First-principles data

When a substitutional nitrogen impurity at the boron site (N_B) in ruthenium boride (RuB) in P6̄m2 (5.56% N substitution) is calculated with r2SCAN meta-GGA, the cell parameter a is 2.871 Å, the lattice parameter c is 2.822 Å, the average bond length at the dopant site (6 nearest neighbors) is 2.150 Å and the relative variation of the volume per atom is -0.111 %. We ran DFT (PBEsol) on a (100) film of LaPdGaAl2 (about 9 Å thick ({100} on the underlying tetragonal axes)) and found that its cell parameter a is 4.373 Å, its b is 10.55 Å, its mean nearest-neighbour distance is 2.628 Å and its thickness between the outermost atoms is 6.695 Å. We ran r2SCAN meta-GGA on a substitutional nickel impurity at the titanium site (Ni_Ti) (6-fold site) in titanium aluminum nitride (Ti₄AlN₃) in P6₃/mmc (4.17% Ni substitution) and found that its cell parameter a is 2.988 Å, its lattice parameter c is 23.35 Å and its relative variation of the volume per atom is 0.311 %. When a substitutional zinc impurity at the copper site (Zn_Cu) (site 1 of 3) in copper molybdenum oxide (Cu₃Mo₂O₉) in P1̄ (1 out of 6) is calculated with r2SCAN meta-GGA, the cell parameter a is 7.280 Å, the b is 7.903 Å, the lattice parameter c is 8.155 Å, the average bond length at the dopant site (4 nearest neighbors) is 2.008 Å and the relative variation of the volume per atom is 1.776 %. When Sc4In3AlN8 in R3m is calculated with r2SCAN meta-GGA, the cell parameter a is 3.199 Å and the lattice parameter c is 62.06 Å. We ran HSE06+D3 on C₃NH₅Br in P1̄ and found that its cell parameter a is 4.586 Å, its b is 6.065 Å, its lattice parameter c is 8.554 Å, its mass per unit volume is 2.075 g/cm3, its mean nearest-neighbour distance is 1.212 Å and its average interlayer spacing is 4.388 Å. When it is measured, a = 4.52, b = 6.13, c = 8.88 Å (single crystal, single-crystal X-ray photographs, on the paper's own axes). When a substitutional zinc impurity at the aluminum site (Zn_Al) (4-fold site) in La₂Pt₄Al₃Sn intermetallic in P4̄m2 (6.67% Zn substitution) is calculated with r2SCAN meta-GGA, the cell parameter a is 4.428 Å, the lattice parameter c is 10.34 Å, the average bond length at the dopant site (4 nearest neighbors) is 2.728 Å and the relative variation of the volume per atom is 0.153 %. When LaTeO4F in C2/m is calculated with HSE06 hybrid DFT, the cell parameter a is 9.861 Å, the b is 7.670 Å, the lattice parameter c is 7.267 Å, the mass per unit volume is 4.414 g/cm3, the mean nearest-neighbour distance is 1.954 Å and the interaxial angle β in the conventional cell is 106.9 degrees. When a substitutional phosphorus impurity at the sulfur site (P_S) (site 1 of 2) in gallium aluminum sulfide (GaAlS₃) in R32 (1 out of 24) is calculated with HSE06 hybrid DFT, the cell parameter a is 6.110 Å, the lattice parameter c is 16.44 Å, the average bond length at the dopant site (4 nearest neighbors) is 2.466 Å and the relative variation of the volume per atom is 0.452 %. We ran r2SCAN meta-GGA on Fe₃Ni₄ intermetallic in Immm and found that its cell parameter a is 2.510 Å, its b is 3.490 Å, its lattice parameter c is 17.75 Å, its mass per unit volume is 8.593 g/cm3, its mean nearest-neighbour distance is 2.484 Å and its shortest interatomic contact is 2.475 Å. We ran r2SCAN meta-GGA on a substitutional titanium impurity at the cadmium site (Ti_Cd) in wurtzite CdSe (5.56% Ti substitution) and found that its cell parameter a is 4.338 Å, its lattice parameter c is 7.075 Å, its average bond length at the dopant site (4 nearest neighbors) is 2.574 Å and its relative variation of the volume per atom is -0.151 %. When ZnSiN2 in I-42d is calculated with r2SCAN meta-GGA, the cell parameter a is 4.441 Å and the lattice parameter c is 8.299 Å. We ran r2SCAN+rVV10 on cadmium manganese bromide (CdMnBr₄) in R3̄m and found that its cell parameter a is 3.916 Å and its lattice parameter c is 37.72 Å. We ran r2SCAN meta-GGA on calcium scandium antimonide (CaScSb) in P4/nmm and found that its cell parameter a is 4.455 Å and its lattice parameter c is 8.217 Å. When a substitutional arsenic impurity at the tellurium site (As_Te) (next to 3 Cd and 1 Mg) in Mg₃Cd₃S₄Te₂ in P3m1 (1 out of 8) is calculated with r2SCAN meta-GGA, the cell parameter a is 4.219 Å, the lattice parameter c is 20.96 Å, the average bond length at the dopant site (4 nearest neighbors) is 2.581 Å and the relative variation of the volume per atom is -1.211 %. When C substituting for N (site 4 of 4) in In3AlN4 in Pc (1 in 16) is calculated with r2SCAN meta-GGA, the cell parameter a is 5.577 Å, the b is 6.930 Å, the lattice parameter c is 5.879 Å, the average bond length at the dopant site (4 nearest neighbors) is 2.162 Å and the relative variation of the volume per atom is 0.595 %. We ran r2SCAN meta-GGA on ZnSnP₂O₈ in C2/m and found that its cell parameter a is 7.930 Å, its b is 5.290 Å, its lattice parameter c is 6.650 Å, its mass per unit volume is 4.460 g/cm3, its mean nearest-neighbour distance is 1.600 Å and its average bond length from Zn to its 6 closest atoms is 2.163 Å. We ran r2SCAN meta-GGA on Ni₅Zn₄In intermetallic in P4/mmm and found that its cell parameter a is 2.889 Å and its lattice parameter c is 14.71 Å. We ran r2SCAN meta-GGA on Mo substituting for Ti (site 3 of 3) in MgTi5N6 in C2/m (1 in 15) and found that its cell parameter a is 5.186 Å, its b is 8.987 Å, its lattice parameter c is 5.200 Å, its average bond length at the dopant site (6 nearest neighbors) is 2.171 Å and its relative variation of the volume per atom is 0.269 %. When a substitutional silver impurity at the copper site (Ag_Cu) in magnesium lanthanum copper silicide (MgLaCu₂Si₂) in C2/m (1 out of 8) is calculated with r2SCAN meta-GGA, the cell parameter a is 7.229 Å, the b is 4.173 Å, the lattice parameter c is 7.189 Å, the average bond length at the dopant site (7 nearest neighbors) is 2.668 Å and the relative variation of the volume per atom is 1.770 %. When Pb substituting for Sb in Zr6VSb2 in P31m (1 in 6) is calculated with r2SCAN meta-GGA, the cell parameter a is 7.769 Å, the lattice parameter c is 3.788 Å, the average bond length at the dopant site (9 nearest neighbors) is 3.056 Å and the relative variation of the volume per atom is 0.630 %. We ran r2SCAN meta-GGA on Pd₁₃Ni₂ intermetallic in P1̄ and found that its cell parameter a is 4.741 Å, its b is 6.706 Å, its lattice parameter c is 7.263 Å, its mass per unit volume is 11.43 g/cm3, its mean nearest-neighbour distance is 2.684 Å and its shortest interatomic contact is 2.636 Å. We ran HSE06 hybrid DFT on Mg substituting for Zn in ZnGeO3 in Pnma (1 in 8) and found that its cell parameter a is 5.076 Å, its b is 7.295 Å, its lattice parameter c is 4.985 Å, its average bond length at the dopant site (4 nearest neighbors) is 2.071 Å and its relative variation of the volume per atom is -0.149 %. We ran r2SCAN meta-GGA on HfZrAl3 in C2 and found that its cell parameter a is 13.85 Å, its b is 5.526 Å, its lattice parameter c is 9.536 Å, its mass per unit volume is 6.384 g/cm3, its mean nearest-neighbour distance is 2.720 Å and its interaxial angle β in the conventional cell is 90.01 degrees. When S substituting for Br in LiBr in P42/mnm (1 in 16) is calculated with r2SCAN meta-GGA, the cell parameter a is 6.964 Å, the lattice parameter c is 4.219 Å, the average bond length at the dopant site (4 nearest neighbors) is 2.484 Å and the relative variation of the volume per atom is -0.987 %. When Fe₂Co₃Pt intermetallic in P4/mmm is calculated with r2SCAN meta-GGA, the cell parameter a is 2.834 Å and the lattice parameter c is 8.986 Å. We ran DFT (PBEsol) on a substitutional tin impurity at the manganese site (Sn_Mn) in MnFe₂Al intermetallic in I4/mmm (1 out of 8) and found that its cell parameter a is 3.991 Å, its lattice parameter c is 5.635 Å, its average bond length at the dopant site (8 nearest neighbors) is 2.511 Å and its relative variation of the volume per atom is 2.466 %. We ran r2SCAN meta-GGA on barium titanium selenide (Ba₂TiSe₄) in I4/mmm and found that its cell parameter a is 4.977 Å, its lattice parameter c is 16.44 Å, its mass per unit volume is 5.207 g/cm3, its mean nearest-neighbour distance is 2.746 Å and its shortest interatomic contact is 2.489 Å. We ran r2SCAN meta-GGA on ZnAs2 in P21/c and found that its cell parameter a is 9.273 Å, its b is 7.690 Å and its lattice parameter c is 8.015 Å. In the lab, it shows a = 9.287, b = 7.691, c = 8.01 Å (X-ray diffraction, on the paper's own axes). We ran DFT (PBEsol) on barium ruthenium tin oxide (Ba₂RuSnO₆) in Fm3̄m and found that its cell parameter a is 8.115 Å. When Cd₂Zn₃Se₂Te₃ in Cm is calculated with r2SCAN meta-GGA, the cell parameter a is 7.478 Å, the b is 4.325 Å, the lattice parameter c is 17.91 Å, the mass per unit volume is 5.566 g/cm3, the mean nearest-neighbour distance is 2.604 Å and the average bond length from Se to its 4 closest atoms is 2.604 Å. When tin germanide (SnGe₁₁) in P1 is calculated with r2SCAN meta-GGA, the cell parameter a is 4.066 Å, the b is 8.138 Å and the lattice parameter c is 9.104 Å.